DFT results

* Sr3AsN [Imma, no. 74]: r2SCAN and r2SCAN+rVV10 static dielectric constant κ 27.0
* marcasite iron disulfide [Pnnm, no. 58]: r²SCAN static dielectric constant κ 18.7 [expt.: FeS2 (Pa-3): static permittivity = 24.11]
* C10H16Li4N2O10 [P-1, no. 2]: r2SCAN and r2SCAN+rVV10 static dielectric constant κ 4.3
* CaFe2Sb2(PO4)6 [R-3]: r2SCAN+U and HSE06 static dielectric constant κ 8.0
* erbium orthovanadate (ErVO4) [I41/amd, no. 141]: r²SCAN static dielectric constant κ 11.1
* trigonal Mn3B7O13F boracite: r2SCAN+U and HSE06 static dielectric constant κ 6.8
* half-Heusler TaRhSn: r²SCAN static dielectric constant κ 26.7
* C6H12MnN8O2 [C2/c, no. 15]: r2SCAN+rVV10 and HSE06 static dielectric constant κ 4.4
* Cu3TaSe2S2 [Cmm2, no. 35]: r²SCAN static dielectric constant κ 6.5
* kermesite (antimony oxysulfide): r2SCAN and r2SCAN+rVV10 static dielectric constant κ 27.8
* Ca4SbPO [I4mm, no. 107]: r²SCAN static dielectric constant κ 19.9
* europium stannate (Eu2Sn2O7) [Fd-3m, no. 227]: r2SCAN and HSE06 static dielectric constant κ 13.9